Computed values

| formula | symmetry | case | expt. | method | remark | result |
|---|---|---|---|---|---|---|
| TaSn2S2Se4 | P3m1 | neutral Se-on-S antisite (next to 3 Sn), 36-atom cell, from the pure elements | - | DFT-LDA | doubtful: it includes the strain energy of another functional's geometry | formation energy 0.24 eV |
| Mg2ScZn | F-43m | neutral Sc vacancy, 32-atom cell, from the pure elements | - | HSE06 hybrid DFT | doubtful: it includes the strain energy of another functional's geometry | formation energy -0.37 eV |
| (100) tetragonal SrCo2PAs surface | I4mm, #107 | slab thickness = 7.6 Å | - | PBEsol+DMFT | - | maximum dynamically screened moment of a d shell in the paramagnetic state 0.327 μB; highest instantaneous on-site magnetic moment of the d electrons 1.399 μB; QP mass enhancement 1.422 |
| orthorhombic SrWO3 | Imma, #74 | - | - | DFT (PBEsol) | - | density of states within about 0.4 eV of the Fermi energy 0.331 states/eV per atom |
| Zr4C3Si | P63/mmc | neutral Si vacancy, 64-atom cell | - | HISS | doubtful | density of states within about 0.4 eV of the Fermi energy 0.187 states/eV per atom |
| D03 Mg3Pr | - | - | a = 7.388 Å (BiF3 type (D03)), density = 3.485 g/cm³ (Fe3Al type, single crystal) | DFT (PBEsol) | - | unit-cell parameter a 7.344 angstrom; density 3.586 g/cc; average distance from each atom to its closest neighbor 3.180 angstrom; minimum nearest-neighbour distance 3.180 angstrom |
| Sr5Mg | P-62m | (10-10) surface, 12.1 Å film | - | TM | doubtful: it includes the strain energy of another functional's geometry | surface energy γ 0.50 J m⁻² |
| (110) tetragonal Sc4ZrRh5 surface | P4/mmm, #123 | slab thickness = 9.0 Å | - | r2SCAN meta-GGA | - | density of states within about 0.2 eV of the Fermi energy 0.569 states/eV per atom |
| NbV4Pt5 | P4/mmm | (110) surface, 7.6 Å film | - | DFT (PBEsol) | - | density of states within about 0.2 eV of the Fermi energy 1.273 states/eV per atom |
| (11-20) rhombohedral PdNi7 surface | R-3m, #166 | slab thickness = 6.3 Å | - | optPBE-vdW | doubtful: it includes the strain energy of another functional's geometry | surface energy γ 2.04 J m⁻² |
| NaBeP | P4/nmm | - | - | DFT (PBEsol) | - | computed lowest direct band-gap energy E_dir 1.527 eV |
| Ba2ZnSi3 | Fmmm | Cu substituting for Zn, 1 in 4 | - | r2SCAN-L | - | density of states within about 0.4 eV of the Fermi energy 0.393 states/eV per atom |
| (010) monoclinic Ba5Bi2O2 surface | C2/m, #12 | slab thickness = 8.3 Å | - | r2SCAN meta-GGA | - | surface energy γ 0.48 J m⁻² |
| trigonal TaSi2 | P3_112, #151 | Ca at the Ta position (Ca(Ta)), 1 in every 9 substituted | - | DFT (PBEsol) | - | density of states within about 0.4 eV of the Fermi energy 0.273 states/eV per atom |
| (10-10) alpha-UO3 surface | P-3m1, #164 | slab thickness = 19.5 Å | UO3 (P-3m1): band gap = 2.26 eV (film, UV-vis spectroscopy) | N12-SX | doubtful: the step to a band edge, which was taken from another method's bands, may not hold here | computed Eg 3.64 eV |
| monoclinic Mg3SeS2 | Pm, #6 | - | - | HSE06 hybrid DFT | - | E_form -1.50 eV atom⁻¹ |